Computed values

Hg3Sb (space group Pmmm), external pressure of 2 GPa
functional: GGA-PBEsol
mean atomic volume: 23.5 Å3/atom

ordered SnS1.25Se0.75 (space group Cm), ordered Cm structure with 54% unlike-atom pairs
functional: PBEsol0
calculated direct band gap: 2.220 eV
measured: SnS1.25Se0.75 (alloy, P-3m1): optical gap = 1.71 eV (300 K, piezoreflectance)

AlGa2P2As (space group P3m1)
functional: r2SCAN+D4
formation energy: -0.56 eV per atom

Al6Mg4O12S (space group I-43m)
functional: AM05
calculated E_gap: 4.13 eV

Zr2CoSi2 (space group C2/m)
functional: GGA-PBE
magnetization M: 0.00 μB per atom

Sn2HfSiO8 (space group C2/m)
functional: r²SCAN
calculated E_gap: 2.80 eV

ordered Si0.5Sn0.5 (space group R3m)
functional: GGA-PBE
remark: doubtful
electronic density of states near the Fermi level (within about 0.2 eV): 0.095 states/eV per atom

CrMo4Zr3N8 (space group P3m1)
functional: PET-OMat-S (machine-learned potential)
remark: without LO-TO splitting
highest optical phonon frequency at Γ: 567 1/cm

h-BN (space group P63/mmc)
functional: rev-vdW-DF2
formation energy: -1.37 eV per atom
measured: formation enthalpy = -254.4 kJ/mol (hexagonal, 298 K)

Cd5SSe2Te2 (space group Imm2)
functional: MS2
hole effective mass (harmonic mean over directions): 0.216 m₀

ZrSeTe, ultrathin sheet
functional: r²SCAN
mean nearest-neighbour (NN) spacing: 2.768 Å
thickness t measured between outermost atomic centres: 3.304 Å
lattice parameter a: 3.921 Å
mean distance between the zirconium site and the 6 closest atoms: 2.807 Å

Cu4Nb2TiTa (space group P4mm), external pressure of 4 GPa
functional: vdW-DF2
electronic density of states near the Fermi level (within about 0.2 eV): 0.959 states/eV per atom

ordered Mg0.6Zn0.4O (space group R-3m), ε_[0001] = +1.5%, uniaxial
functional: GGA-PBEsol
mean transverse normal strain: -0.314 %

Cs2AgInCl6 double perovskite (space group Fm-3m), +1.5% biaxial strain in the (001) plane
functional: GGA-PBEsol
remark: doubtful
hole effective mass (harmonic mean over directions): 0.686 m₀

lithium indium telluride (LiInTe2) (space group Imma)
functional: MACE-MPA-0 (machine-learned potential)
mean atomic volume: 28.0 Å3/atom

Li2GaAlO4 (space group C2/m), -3% biaxial strain in the (010) plane
functional: GGA-PBEsol
lattice parameter a: 9.394 Å
b-axis lattice constant: 2.893 Å
lattice parameter c: 4.815 Å
mass density: 4.496 g/cm³
mean nearest-neighbour (NN) spacing: 1.939 Å
shortest Li–neighbor distance in the first coordination shell: 2.017 Å

LuYO3 (space group P3m1)
functional: mBJ
electron effective mass m*: 1.06 m₀

Se (space group C2/m), at 1 GPa
functional: DFT-LDA
remark: doubtful
electronic density of states near the Fermi level (within about 0.2 eV): 0.160 states/eV per atom

NbScB4 (space group P6/mmm)
functional: LAK
calculated E_gap: 0.00 eV

ordered Hf0.5Ti0.5AsBr, ultrathin sheet, biaxial strain ε_∥ = +2%
functional: GGA-PBE
calculated direct band gap: 1.433 eV

TiSi (space group Cmmm)
functional: GGA-PBE
mean atomic volume: 14.6 Å3/atom

AlIn2ScO6 (space group P-6m2)
functional: MACE-MPA-0+D3(BJ) (machine-learned potential)
G_H: 69.58 GPa
Young's modulus (Voigt–Reuss–Hill average): 183.1 GPa
elastic stiffness coefficient c11: 255.2 GPa
elastic stiffness coefficient c12: 149.5 GPa
elastic stiffness coefficient c13: 103.8 GPa
elastic stiffness coefficient c33: 265.9 GPa

vanadium pentoxide (V2O5), ultrathin sheet, biaxial strain ε_∥ = +0.75%
functional: GGA-PBE
mean nearest-neighbour (NN) spacing: 1.706 Å
thickness t measured between outermost atomic centres: 7.043 Å
shortest V–neighbor distance in the first coordination shell: 1.575 Å

Si2C3 (space group R3m)
functional: rVV10
lattice parameter a: 2.817 Å
lattice parameter c: 45.17 Å
mass density: 2.959 g/cm³
mean nearest-neighbour (NN) spacing: 1.747 Å

titanium dioxide (TiO2) (space group P3121), cell parameters taken from SnO2
functional: GLLB-SC
calculated direct band gap: 5.967 eV
measured: unstrained TiO2 (anatase, I41/amd): smallest direct gap = 3.5 eV

ordered W0.5Mo0.5S0.75Se1.25 (space group Cm), biaxially strained by +2% in the (100) plane, cell otherwise fixed
functional: r2SCAN+D3(BJ)
electron effective mass m*: 0.54 m₀

wurtzite magnesium telluride (space group P63mc), ε_biax = -0.5% in the (0001) plane
functional: GGA-PBEsol
hole effective mass (harmonic mean over directions): 0.439 m₀

ordered NiAs0.5Sb0.5 (space group P-6m2)
functional: GGA-PBEsol
mean atomic volume: 15.4 Å3/atom

GeSiO4 (space group Cmmm)
functional: HSE06@PBE
calculated direct band gap: 4.627 eV

2H-tungsten diselenide (space group P63/mmc), biaxially strained by +1.5% in the (0001) plane, cell otherwise fixed
functional: PBE0
calculated direct band gap: 2.656 eV
measured: unstrained WSe2 (2H, P63/mmc): smallest direct gap = 1.71 eV (77 K, A exciton transition energy, exciton binding not added)

ordered W0.5Mo0.5O3 (space group Cmmm), external pressure of 15 GPa
functional: PW91
calculated E_gap: 0.30 eV

CuBiF4 (space group Cmmm)
functional: GGA-PBEsol
mass density: 6.338 g/cm³
mean nearest-neighbour (NN) spacing: 2.096 Å
lattice parameter a: 6.664 Å
b-axis lattice constant: 7.149 Å
lattice parameter c: 3.833 Å
mean distance between the copper site and the 6 closest atoms: 2.220 Å